We ran HSE06 on rhombohedral Sb₄MnSe₈ in R3̄m ((0001)-plane biaxial strain: +2.4%, cell clamped out of plane) and found that its calculated energy gap is 0.0 eV. When trigonal ordered Mg₀.₅Zn₀.₅Te in P3m1 is calculated with PBEsol+D3, the calculated energy gap is 1.4 eV. When monoclinic CaTiP₂O₈ in C2/m ((100)-plane biaxial strain: +3.6%, cell clamped out of plane) is calculated with PBEsol, the calculated energy gap is 2.3 eV. When AgHgF5 in C2/m (on the lattice of CuHgF5) is calculated with HSE06, the calculated energy gap is 0.0 eV. We ran HSE06+D3(BJ) on triclinic C₆Al₂Cl₁₀N₂S₄ in P1̄ (under 1.5 GPa) and found that its calculated energy gap is 1.5 eV. We ran optB86b-vdW on triclinic C₃₂H₁₆B₂Co₂O₈ in P1̄ (under uniaxial strain of +2.4% in the [100] direction) and found that its calculated energy gap is 1.6 eV. We ran PBE0 on monoclinic Ag₄Hg₂Sn₂SeS₃Te₄ in Cm (under 2 GPa) and found that its calculated energy gap is 1.4 eV. We ran OFR2 on orthorhombic MnCo₂PdNi₄ in Pmmm and found that its calculated energy gap is 0.0 eV. When trigonal MgZn₂O₃ in P3m1 is calculated with HSE06, the calculated energy gap is 3.0 eV. Measurements on MgZn2O3 (alloy, P63mc) find a band gap of 3.99 eV (film, optical transmission). When tetragonal Ti₂MnRh₂CoAl₂ in P4̄m2 is calculated with PBEsol+SOC, the calculated energy gap is 0.0 eV. When trigonal Cd₅ZnSSe₅ in P3m1 is calculated with evGW@r2SCAN, the calculated energy gap is 1.8 eV. We ran PBEsol on monoclinic Rb₆H₄ClF in C2/m and found that its calculated energy gap is 3.0 eV. When tetragonal FeSn₄ in P4/mcc is calculated with PBEsol+SOC, the calculated energy gap is 0.0 eV. When orthorhombic Sn₂MgO₃ in Pmn2₁ ((001)-plane biaxial strain: +2%, cell clamped out of plane) is calculated with HSE06, the calculated energy gap is 2.2 eV. We ran HSE06 on hexagonal ScPdGa in P6̄2m and found that its calculated energy gap is 0.0 eV. We ran r2SCAN on pseudobrookite-type magnesium dititanate ((010) plane strained biaxially by +0.8%) and found that its calculated energy gap is 3.2 eV. In experiments on unstrained MgTi2O5 (pseudobrookite, Cmcm), the band gap is 3.4 eV.